Computed values

formula & space group & case & method & remark & result & measured \\
\hline
Ba5Ta4O15 & P-3m1 & - & HSE06 & - & lattice parameter a 5.791 Å; length of lattice vector c 11.860 Å & a = 5.79, c = 11.802 Å (powder XRD) \\
orthorhombic MgFe$_2$O$_4$ & Imma, no. 74 & - & PBE0 & - & bulk modulus 187 GPa & MgFe2O4 (inverse spinel, Fd-3m): bulk modulus = 182 GPa (powder) \\
cubic NaClO$_3$ & - & - & PBE & - & bulk modulus 23 GPa & bulk modulus = 25.6 GPa (298 K, adiabatic) \\
triclinic LiSrAl$_3$N$_4$ & P-1, no. 2 & - & RPBE & - & lattice parameter a 5.928 Å; b-axis lattice constant 7.592 Å; length of lattice vector c 10.068 Å; unit-cell parameter α 83.69 °; lattice angle β 76.84 °; lattice angle γ 79.61 ° & - \\
cotunnite (PbCl$_2$) & Pnma, no. 62 & using the r2SCAN-rVV10 relaxed structure & LAK & - & calculated band gap E$_g$ 4.55 eV & band gap = 4.88 eV (orthorhombic, 298 K) \\
monoclinic La$_2$Ti$_2$O$_7$ & - & - & r²SCAN+D3 & - & static dielectric constant κ 56.4 & static permittivity = 50 (ceramic) \\
K2CuNbS4 & Fddd & - & revTPSS & - & average volume per atom 26.8 Å³/atom & volume = 26.50 Å³/atom (diffraction) \\
orthorhombic BaSm$_2$ZnO$_5$ & Pnma, no. 62 & - & RPBE & - & heat of formation -2.62 eV/atom & - \\
CaTi2O4-type MgCr$_2$O$_4$ & - & - & PBEsol & - & heat of formation -2.17 eV/atom & MgCr2O4 (Fd-3m): formation enthalpy = -2.6445 eV/atom (298 K) \\
cubic LaFe$_4$Sb$_{12}$ & Im-3, no. 204 & - & RPBE & - & bulk modulus 80 GPa & bulk modulus = 89 GPa (skutterudite, 298 K, 99% dense) \\
kyawthuite (BiSbO$_4$) & - & - & r²SCANh & the highest of several in any direction & LO phonon frequency at Γ 775 cm⁻¹ & - \\
nantokite (CuCl) & - & - & r²SCAN+D4 & - & static dielectric constant κ 6.7 & static permittivity = 7.9 (γ) \\